Task: estimate the PBE result for Ga$_5$AlN$_4$P$_2$ (No. 8).
Answer: lattice constant a 12.73 angstrom, b-axis length 3.423 angstrom, c 8.171 angstrom, ρ$_{calc}$ 4.790 g/cm³, nearest-neighbor distance averaged over all atoms 2.032 angstrom and β (conventional cell) 106.0 °

Q: What does PBE give for Nb4CNS2 (P-3m1)?
A: The lattice constant a is 3.322 angstrom, the c is 11.49 angstrom, the ρ$_{calc}$ is 6.981 g/cm³, the nearest-neighbor distance averaged over all atoms is 2.305 angstrom, the shortest S–X distance (X in the first shell) is 2.625 angstrom and the largest S–ligand distance in the first coordination shell is 2.636 angstrom.

Q: What does PBEsol give for NiPt (No. 166) (spin polarisation off)?
A: The lattice constant a is 2.674 angstrom, the c is 25.11 angstrom, the ρ$_{calc}$ is 16.26 g/cm³ and the nearest-neighbor distance averaged over all atoms is 2.490 angstrom.

Task: estimate the rVV10 result for CoSnH$_3$ (No. 63) (pressurized to 4 GPa).
Answer: lattice constant a 3.237 angstrom, b-axis length 13.12 angstrom, c 4.745 angstrom, ρ$_{calc}$ 5.955 g/cm³ and nearest-neighbor distance averaged over all atoms 1.477 angstrom

Task: estimate the PBEsol result for cubic pyrochlore Cd$_2$Nb$_2$O$_7$.
Answer: lattice constant a 10.37 angstrom, ρ$_{calc}$ 6.226 g/cm³ and nearest-neighbor distance averaged over all atoms 2.041 angstrom
When it is measured, a = 10.372 Å (cubic, 298 K) and the density is 6.28 g/cm³ (cubic, 298 K).

Task: estimate the PBE result for S (No. 221).
Answer: lattice constant a 2.577 angstrom, ρ$_{calc}$ 3.110 g/cm³, nearest-neighbor distance averaged over all atoms 2.577 angstrom, shortest S–X distance (X in the first shell) 2.577 angstrom and largest S–ligand distance in the first coordination shell 2.577 angstrom
Experimentally, S (octahedral (orthorhombic), Fddd) has a density of 2.07 g/cm³ (273 K).

Task: estimate the PBE result for PbCdSTe (No. 123) (pressurized to 2 GPa).
Answer: lattice constant a 4.350 angstrom, c 5.812 angstrom, ρ$_{calc}$ 7.235 g/cm³, nearest-neighbor distance averaged over all atoms 2.906 angstrom, shortest Cd–X distance (X in the first shell) 2.906 angstrom and largest Cd–ligand distance in the first coordination shell 3.076 angstrom

Q: What does PBE give for stishovite (SiO$_2$) (-1.2% [110] uniaxial strain)?
A: The lattice constant a is 4.206 angstrom, the c is 2.703 angstrom, the ρ$_{calc}$ is 4.174 g/cm³, the nearest-neighbor distance averaged over all atoms is 1.777 angstrom, the shortest O–X distance (X in the first shell) is 1.773 angstrom and the largest O–ligand distance in the first coordination shell is 1.831 angstrom.
When unstrained SiO2 (P42/mnm) is measured, a = 4.179, c = 2.665 Å (powder). When unstrained SiO2 (stishovite, P42/mnm) is measured, the density is 4.287 g/cm³ (calculated from cell).

Task: estimate the PBEsol result for CrNbS4 (Cmmm) (+2% uniaxial strain along [001]).
Answer: lattice constant a 7.985 angstrom, b-axis length 8.114 angstrom, c 3.424 angstrom, ρ$_{calc}$ 4.089 g/cm³, nearest-neighbor distance averaged over all atoms 2.337 angstrom and shortest Cr–X distance (X in the first shell) 2.300 angstrom

Q: What does r²SCAN give for Hf$_2$Nb$_3$N$_5$ (No. 166) (pressurized to 10 GPa)?
A: The lattice constant a is 3.122 angstrom, the c is 38.22 angstrom, the ρ$_{calc}$ is 10.90 g/cm³, the nearest-neighbor distance averaged over all atoms is 2.198 angstrom, the shortest Nb–X distance (X in the first shell) is 2.193 angstrom and the largest Nb–ligand distance in the first coordination shell is 2.233 angstrom.

Q: What does r²SCAN give for Hf$_2$ZrTiO$_8$ (No. 121) (+1% [110] uniaxial strain)?
A: The lattice constant a is 5.007 angstrom, the c is 10.42 angstrom, the ρ$_{calc}$ is 7.940 g/cm³, the nearest-neighbor distance averaged over all atoms is 1.970 angstrom, the shortest Ti–X distance (X in the first shell) is 1.847 angstrom and the largest Ti–ligand distance in the first coordination shell is 1.868 angstrom.

Task: estimate the PBEsol result for CdCu$_3$SnSiO$_8$ (No. 160) (-3% biaxial strain parallel to (0001)).
Answer: lattice constant a 5.599 angstrom, c 16.95 angstrom, ρ$_{calc}$ 6.256 g/cm³, nearest-neighbor distance averaged over all atoms 1.851 angstrom, shortest Cu–X distance (X in the first shell) 1.923 angstrom and largest Cu–ligand distance in the first coordination shell 2.316 angstrom

Task: estimate the PBE result for Ag$_3$CuCl$_2$Br$_2$ (No. 166).
Answer: lattice constant a 3.935 angstrom, c 39.43 angstrom, ρ$_{calc}$ 5.820 g/cm³, nearest-neighbor distance averaged over all atoms 2.775 angstrom, shortest Ag–X distance (X in the first shell) 2.830 angstrom and largest Ag–ligand distance in the first coordination shell 2.896 angstrom

Q: What does LDA give for CdHgSSe (R3m)?
A: The lattice constant a is 4.191 angstrom, the c is 20.56 angstrom, the ρ$_{calc}$ is 6.755 g/cm³ and the nearest-neighbor distance averaged over all atoms is 2.545 angstrom.

Q: What does PBE give for V$_6$FeNi (No. 200)?
A: The lattice constant a is 4.654 angstrom, the ρ$_{calc}$ is 6.920 g/cm³ and the nearest-neighbor distance averaged over all atoms is 2.380 angstrom.

Task: estimate the LDA result for Sc$_2$GaAlO$_6$ (No. 146).
Answer: lattice constant a 5.061 angstrom, c 13.61 angstrom, ρ$_{calc}$ 4.663 g/cm³ and nearest-neighbor distance averaged over all atoms 1.929 angstrom

Q: What does PBE+D3(BJ) give for MoVS2Te2 (P-6m2)?
A: The lattice constant a is 3.270 angstrom, the c is 12.95 angstrom, the ρ$_{calc}$ is 6.455 g/cm³ and the nearest-neighbor distance averaged over all atoms is 2.544 angstrom.

Q: What does PBE+U give for Sr$_3$CrMn$_2$O$_9$ (No. 160)?
A: The lattice constant a is 5.525 angstrom and the c is 21.22 angstrom.

Q: What does PBE+U give for GdNi$_4$As$_{12}$ (No. 204)?
A: The lattice constant a is 8.499 angstrom.

Task: estimate the LDA result for IrPd$_3$ (No. 187) (pressurized to 4 GPa).
Answer: lattice constant a 2.697 angstrom, c 17.70 angstrom, ρ$_{calc}$ 15.24 g/cm³, nearest-neighbor distance averaged over all atoms 2.690 angstrom, shortest Pd–X distance (X in the first shell) 2.683 angstrom and largest Pd–ligand distance in the first coordination shell 2.722 angstrom

Task: estimate the PBEsol result for GaIn4As5 (Imm2) (at 0.5 GPa).
Answer: lattice constant a 4.230 angstrom, b-axis length 21.18 angstrom, c 5.989 angstrom, ρ$_{calc}$ 5.592 g/cm³, nearest-neighbor distance averaged over all atoms 2.557 angstrom and mean distance between the indium site and the 4 closest atoms 2.623 angstrom

Q: What does PBEsol give for Ge$_3$Si$_3$N$_8$ (No. 146) (-1.5% biaxial strain parallel to (0001))?
A: The lattice constant a is 9.231 angstrom, the c is 5.800 angstrom, the ρ$_{calc}$ is 4.821 g/cm³, the nearest-neighbor distance averaged over all atoms is 1.752 angstrom, the shortest N–X distance (X in the first shell) is 1.725 angstrom and the largest N–ligand distance in the first coordination shell is 1.847 angstrom.

Q: What does PBE+U give for CsVSiO4 (P63)?
A: The lattice constant a is 5.625 angstrom and the c is 9.330 angstrom.

Q: What does r²SCAN give for LaScBr$_4$Cl$_2$ (No. 6) (+0.75% [001] uniaxial strain)?
A: The lattice constant a is 8.580 angstrom, the b-axis length is 3.781 angstrom, the c is 8.823 angstrom, the ρ$_{calc}$ is 3.730 g/cm³, the nearest-neighbor distance averaged over all atoms is 2.789 angstrom and the shortest La–X distance (X in the first shell) is 2.807 angstrom.

Q: What does PBE give for Sr2MgIrO6 (Fm-3m)?
A: The lattice constant a is 7.955 angstrom, the ρ$_{calc}$ is 6.434 g/cm³, the nearest-neighbor distance averaged over all atoms is 2.126 angstrom, the shortest Sr–X distance (X in the first shell) is 2.813 angstrom and the largest Sr–ligand distance in the first coordination shell is 2.813 angstrom.

Q: What does PBE give for hexagonal LaCl$_3$?
A: The lattice constant a is 7.592 angstrom, the c is 4.372 angstrom, the ρ$_{calc}$ is 3.732 g/cm³, the nearest-neighbor distance averaged over all atoms is 2.957 angstrom, the shortest Cl–X distance (X in the first shell) is 2.957 angstrom and the largest Cl–ligand distance in the first coordination shell is 3.477 angstrom.
Experimentally, it has a = 7.483, c = 4.364 Å (hexagonal) and a density of 3.86 g/cm³ (single crystal).

Task: estimate the PBEsol result for Ag$_2$Ni$_3$SbO$_8$ (No. 166) (pressurized to 8 GPa).
Answer: lattice constant a 5.849 angstrom, c 15.29 angstrom, ρ$_{calc}$ 7.054 g/cm³, nearest-neighbor distance averaged over all atoms 1.960 angstrom, shortest Ni–X distance (X in the first shell) 1.872 angstrom and largest Ni–ligand distance in the first coordination shell 1.991 angstrom

Task: estimate the PBEsol result for cubic BaSnO3 (Pm-3m) (started as Pm-3m).
Answer: lattice constant a 4.132 angstrom, ρ$_{calc}$ 7.154 g/cm³, nearest-neighbor distance averaged over all atoms 2.237 angstrom and minimum nearest-neighbour distance for Sn 2.066 angstrom
When it is measured, a = 4.101 Å (cubic perovskite, powder, X-ray diffraction) and the density is 7.23 g/cm³ (cubic, calculated from lattice constant).

Task: estimate the PBE result for Mn$_3$Fe$_2$RuAs$_3$ (No. 38).
Answer: lattice constant a 3.462 angstrom, b-axis length 11.02 angstrom, c 6.468 angstrom, ρ$_{calc}$ 8.109 g/cm³, nearest-neighbor distance averaged over all atoms 2.441 angstrom and shortest Mn–X distance (X in the first shell) 2.508 angstrom

Task: estimate the PBEsol result for Ge3SiO8 (P2).
Answer: lattice constant a 4.265 angstrom, b-axis length 5.273 angstrom, c 4.718 angstrom, ρ$_{calc}$ 5.853 g/cm³, nearest-neighbor distance averaged over all atoms 1.826 angstrom and β (conventional cell) 90.67 °

Task: estimate the PBEsol result for RuNbO$_4$ (No. 65).
Answer: lattice constant a 6.491 angstrom, b-axis length 6.592 angstrom, c 3.093 angstrom, ρ$_{calc}$ 6.473 g/cm³ and nearest-neighbor distance averaged over all atoms 1.996 angstrom

Task: estimate the PBE+D3(BJ) result for ordered GaTe₀.₂₅Se₀.₂₅S₀.₅ (P3m1).
Answer: lattice constant a 3.777 angstrom, c 31.48 angstrom, ρ$_{calc}$ 4.693 g/cm³, nearest-neighbor distance averaged over all atoms 2.449 angstrom, shortest S–X distance (X in the first shell) 2.404 angstrom and largest S–ligand distance in the first coordination shell 2.404 angstrom